{"formula": "AsBa4BrSe2", "sg": "P2/m", "xc": "DFT-r2SCAN", "directionally averaged hole effective mass (harmonic mean) [mₑ]": 0.536}
{"formula": "Pd2In2Sn", "sg": "P-3m1", "xc": "PET-MAD-S 1.6 (machine-learned potential)", "E_form [eV/atom]": -0.47}
{"formula": "LaFBrI", "sg": "R3m", "xc": "HSE06+D3", "remark": "without LO-TO splitting", "top zone-centre optical mode [1/cm]": 280}
{"formula": "Föppl-structure LiO", "case": "-0.8% biaxial strain in the (0001) plane", "xc": "DD-RSH-CAM", "computed direct band gap [eV]": 6.970, "lab value": "unstrained LiO (P63/mmc): optical gap 3.0 eV (powder, 295 K, UV/Vis diffuse reflectance)"}
{"formula": "F6Li2Ti", "sg": "P-31m", "xc": "DFT-HSE06", "computed direct band gap [eV]": 6.963}
{"formula": "Mo3NbTaW", "sg": "Cmm2", "xc": "DFT-PBEsol", "lowest ω_opt(Γ) (< 0 if imaginary) [1/cm]": 62.88, "λ": 0.271, "electronic mean free path at room temperature [nm]": 16.10}
{"formula": "gamma′-GaSe", "sg": "R-3m", "case": "-4.5% biaxial strain in the (0001) plane", "xc": "HSE06+BSE", "589 nm refractive index with excitonic contributions included": 2.972, "lab value": "unstrained GaSe (phase not stated): refractive index 3 (at 514 nm, coarsely rounded value)"}
{"formula": "cubic BAs", "sg": "F-43m", "xc": "GAM", "mean atomic volume [Å³/atom]": 13.7, "lab value": "volume 13.63 Å³/atom (diffraction)"}
{"formula": "MgSeTeZn", "sg": "Cc", "xc": "DFT-PBEsol", "E_form [eV/atom]": -0.76}
{"formula": "CoFeSi4", "sg": "I422", "xc": "r2SCAN-L", "computed band gap E_g [eV]": 0.00}
{"formula": "O6PbSc2Sn", "sg": "R3", "case": "+1% biaxial strain in the (0001) plane", "xc": "optB88-vdW", "energy relative to the unstrained structure [meV/atom]": 2.210, "mean in-plane stress σ_∥ (positive = tensile) [GPa]": 2.860}
{"formula": "Ni4Si3SnY2", "sg": "Amm2", "xc": "PBEsol+DMFT", "largest local d moment surviving at long times in the paramagnet [μB]": 0.061, "largest unscreened (instantaneous) d-shell local moment [μB]": 0.971, "quasiparticle mass renormalization": 1.166}